{"formula": "orthorhombic Ag2S", "sg": "Cmcm", "case": "(100) surface plane, 9.2 Å thick film", "experiment": "Ag2S (P21/c): electron affinity = 3.66 eV", "xc": "r2SCAN+D3(BJ)-ATM", "electron affinity [eV]": 3.87}
{"formula": "monoclinic WReS3Te", "sg": "P21/m", "xc": "r2SCAN+rVV10", "unit-cell parameter a [Å]": 5.678, "b-axis lattice constant [Å]": 3.200, "c-axis lattice parameter [Å]": 13.19, "density ρ [g/cm³]": 8.232, "mean nearest-neighbour (NN) spacing [Å]": 2.435, "conventional-cell β [deg]": 91.34}
{"formula": "cubic Li3Cd", "sg": "Fm-3m", "case": "(110) surface plane, 13.9 Å thick film", "xc": "PET-OMat-S (machine-learned potential)", "γ_surf [J/m^2]": 0.54}
{"formula": "zinc blende SiC", "case": "(110) surface plane, H-terminated 7.7 Å slab", "xc": "GGA-PBEsol", "surface energy referenced to the bulk and molecular H2 [J/m^2]": -0.031}
{"formula": "W3MoSe5STe2", "sg": "Pm", "xc": "r2SCAN+D3(BJ)", "enthalpy of formation [eV per atom]": -0.54}
{"formula": "trigonal InAlPAs", "sg": "P3m1", "case": "Si(Al) center (site 1 of 3), 1 in every 9 substituted", "xc": "RPBE", "remark": "doubtful: it includes the strain energy of another functional's geometry", "substitution energy E_sub [eV]": 1.62}
{"formula": "CsCl-type IrAl", "xc": "RPBE", "remark": "doubtful", "density of states within about 0.4 eV of the Fermi energy [states/eV per atom]": 0.256}
{"formula": "monoclinic K3TaNb2O9", "sg": "Cm", "case": "N(O) center (site 6 of 6), N doping level: 5.56%", "xc": "GGA-PBEsol", "net magnetic moment of the simulation cell (spin only) [μ_B]": 1.003, "largest atomic spin magnetic moment [μ_B]": 0.416}
{"formula": "rhombohedral Hg2PBr", "sg": "R3m", "case": "(11-20) surface plane, 6.4 Å thick film", "xc": "GGA-PBEsol", "γ_surf [J/m^2]": 0.12}
{"formula": "rhombohedral SnCdTe2", "sg": "R-3m", "xc": "GGA-PBE", "density of states within about 0.2 eV of the Fermi energy [states/eV per atom]": 0.255, "mean carrier speed at the Fermi energy [10⁵ m/s]": 5.770}
{"formula": "trigonal ZrSn3Se8", "sg": "P-3m1", "case": "two-dimensional structure, 2-layer-thick film", "xc": "optB88-vdW", "ionization potential [eV]": 6.39}
{"formula": "monoclinic TiSn2S4Se2", "sg": "Cm", "case": "two-dimensional structure, 1 monolayer", "xc": "DFT-LDA", "enthalpy of formation [eV per atom]": -0.65}
{"formula": "MoSi2-type AlAu2", "sg": "I4/mmm", "case": "neutral Va(Au) center, 27-atom supercell", "xc": "GGA-PBE", "average displacement of first-nearest-neighbor atoms away from the defect site [Å]": -0.058, "greatest distance moved by any host atom [Å]": 0.229}
{"formula": "trigonal Mg3S2Te", "sg": "P3m1", "case": "Sb(Mg) center (next to 1 S and 3 Te), 1 in every 12 substituted", "xc": "r2SCAN+rVV10", "remark": "doubtful: the moment doesn't fit the electron count, so bands are partly filled on this k-mesh", "net magnetic moment of the simulation cell (spin only) [μ_B]": 0.656, "largest atomic spin magnetic moment [μ_B]": 0.194}
{"formula": "PdS2", "sg": "Pbca", "case": "neutral Pd interstitial, 24-atom cell", "xc": "GGA-PBE", "remark": "doubtful: the average over energy may be far from the value at the Fermi level itself, and can even change the other way", "density of states within about 0.4 eV of the Fermi energy [states/eV per atom]": 0.271}
{"formula": "tetragonal LaGdPt2Bi2", "sg": "P-4m2", "xc": "r²SCAN", "total magnetic moment per atom [Bohr magnetons per atom]": 1.17}
{"formula": "hexagonal CoCu", "sg": "P-6m2", "case": "(11-20) surface plane, 7.4 Å thick film", "xc": "RPBE", "total magnetic moment per atom [Bohr magnetons per atom]": 0.82}
{"formula": "C15 HfMo2", "xc": "SCAN", "density of states within about 0.4 eV of the Fermi energy [states/eV per atom]": 0.549}
{"formula": "Au3Sb4Sn2", "sg": "P-3m1", "case": "Ga substituting for Sb (site 2 of 2), 25% Ga", "xc": "GGA-PBEsol", "density of states within about 0.4 eV of the Fermi energy [states/eV per atom]": 0.380}
{"formula": "alpha-quartz SiO2", "sg": "P3221", "case": "(0001) surface plane, 9.1 Å thick film", "experiment": "SiO2 (amorphous): ionisation energy = 9.4 eV", "xc": "HSE06@PBE", "ionization potential [eV]": 9.76}
{"formula": "TaNbCS2", "case": "two-dimensional structure", "xc": "rev-vdW-DF2", "remark": "doubtful: it includes the strain energy of another functional's geometry", "ΔE_mix vs. isostructural 2D Nb2CS2 and 2D Ta2CS2 [meV atom⁻¹]": -1.151}
{"formula": "tetragonal SiGeO4", "sg": "I41md", "case": "(110) surface plane, 4.3 Å thick film", "xc": "SevenNet-0 (machine-learned potential)", "γ_surf [J/m^2]": 0.75}
{"formula": "LiAg2Cd", "sg": "Fm-3m", "case": "(110) surface, 6.9 Å film", "xc": "PBEsol+D3(BJ)", "workfunction [eV]": 4.03}
{"formula": "rutile SnO2", "sg": "P42/mnm", "case": "(001) surface, 6.5 Å film", "experiment": "bulk SnO2 (P42/mnm): band gap = 3.6 eV (300 K, optical)", "xc": "DFT-LDA", "theoretical direct gap Eg,dir [eV]": 0.450}